Simulation summary

## hexagonal Ag6AsN [No. 187]
PET-OMat-S (machine-learned potential) results
remark: without LO-TO splitting
ω_max(Γ): 261 cm^-1

## RbCdNiF6 [Imma]
r2SCAN results
largest on-site spin moment: 0.900 μ_B

## tetragonal SiSn [No. 119]
PET-OMAD-S (machine-learned potential) results
ΔE_f: 0.27 eV per atom

## tetragonal HgNiSn4 [No. 123], at 6 GPa
PBEsol results
density of states N(E) averaged over approximately E_F ± 0.2 eV: 0.542 states/eV per atom

## tetragonal HfO4Ti [No. 123]
PBEsol results
remark: without LO-TO splitting
ω_max(Γ): 702 cm^-1

## Sb2Se2Te, sheet
PBE results
remark: doubtful
IP: 5.43 eV

## tetragonal NiSe [No. 131]
r2SCAN results
volume: 18.5 Å³ per atom
experiment: NiSe (P63/mmc): volume 15.51 Å³/atom (diffraction)

## orthorhombic Ga2In2Sr [No. 44], -0.8% biaxial strain in the (010) plane
r2SCAN+D3(BJ) results
calculated E_gap: 0.00 eV

## Pb2OS [P-4m2]
GLLB-SC results
effective mass of electrons: 0.21 m0

## monoclinic As4Cr3Fe [No. 10]
r2SCAN results
remark: doubtful: it includes the strain energy of another functional's geometry
ΔE_f: -0.24 eV per atom

## monoclinic AlGa2InP4 [No. 6]
GFN1-xTB (tight binding) results
volume: 22.9 Å³ per atom

## LaYAl2O6 [R32], -1% uniaxial strain along [0001]
SevenNet-l3i5+D3(BJ) (machine-learned potential) results
strain energy: 1.073 meV atom⁻¹
longitudinal stress in uniaxial tension (+) or compression (−): -3.264 GPa

## orthorhombic MoP2Zr [No. 44], +1% uniaxial strain along [001]
PBEsol results
first-shell P bond distance (max.): 2.623 Å
mean transverse normal strain: -0.297 %

## 1T-Se2Ti, at 2 GPa
PBE+D3(BJ) results
(ρλ)_ab: 21.86 10⁻¹⁶ Ω m²
ρ_0 × λ (∥ c): 44.80 10⁻¹⁶ Ω m²

## rhombohedral Al3AsGaP3 [No. 160]
LDA results
hole eff. mass (directional harmonic avg.): 0.282 m0

## trigonal Ga4S3Se [No. 156]
revPBE+D3(BJ) results
calculated lowest direct bandgap: 1.388 eV

## rhombohedral MgO2Zn [No. 160]
MACE-MPA-0+D3(BJ) (machine-learned potential) results
volume: 12.0 Å³ per atom

## Sr2BiNbO6 [P4/mmm]
PBE results
density ρ: 6.111 g/cm³
average nearest-neighbour interatomic distance: 2.245 Å
unit-cell parameter a: 4.278 Å
c-axis length: 8.508 Å
mean Bi-site bond distance (CN = 6): 2.204 Å

## PtS2, sheet, +4% biaxial strain in its plane
PBE results
effective mass of electrons: 0.43 m0

## ZrSnSe4, sheet, +1.6% biaxial strain in its plane
PBEsol results
work function: 5.94 eV

## trigonal HfTi2W8Zr [No. 156]
PET-OMat-S (machine-learned potential) results
ΔE_f: -0.02 eV per atom

## tetragonal HfO4Si [No. 119], -0.75% biaxial strain in the (001) plane
LDA results
calculated E_gap: 3.97 eV
experiment: unstrained HfO4Si (amorphous): band gap 6.0 eV

## rhombohedral AlO3Sc [No. 161]
PBEsol results
compression modulus: 189 GPa
experiment: AlO3Sc (orthorhombic perovskite, Pnma): bulk modulus 218 GPa (298 K)

## tetragonal CdO2Sn [No. 129], at 1 GPa
LDA results
effective mass of electrons: 0.57 m0

## trigonal LuO3Y [No. 156]
PBEsol results
C13: 105.1 GPa
C33: 191.0 GPa
C44: 89.30 GPa
Hill-averaged Poisson ratio: 0.356
longitudinal wave velocity of the polycrystalline aggregate: 5.262 km/s
polycrystalline transverse sound velocity: 2.486 km/s

## rhombohedral FeNi [No. 166], +1% uniaxial strain along [11-20]
MACE-MPA-0 (machine-learned potential) results
strain energy: 0.561 meV atom⁻¹
longitudinal stress in uniaxial tension (+) or compression (−): 1.537 GPa

## cubic MgNiS2 [No. 227], on the lattice of MnNiS2
LDA results
remark: doubtful
largest on-site spin moment: 0.281 μ_B

## rhombohedral Ga2LaO6Y [No. 155], at 15 GPa
PBE results
unit-cell parameter a: 5.421 Å
c-axis length: 12.88 Å
density ρ: 7.038 g/cm³
average nearest-neighbour interatomic distance: 2.011 Å
shortest bond length from Ga to its first coordination sphere: 1.937 Å
first-shell Ga bond distance (max.): 1.958 Å

## C15 Al2Ca, at 0.5 GPa
PBEsol results
volume: 20.8 Å³ per atom
experiment: Al2Ca (Fd-3m) at ambient pressure: volume 21.49 Å³/atom (diffraction)

## cubic OPb3Sn [No. 221]
LAK results
remark: doubtful
density of states N(E) averaged over approximately E_F ± 0.2 eV: 0.203 states/eV per atom

## trigonal BN2Sc [No. 156]
vdW-DF results
volume: 10.6 Å³ per atom

## rhombohedral Hf2S6Zr [No. 148], -1% biaxial strain in the (0001) plane
vdW-DF-cx results
remark: without LO-TO splitting
ω_max(Γ): 334 cm^-1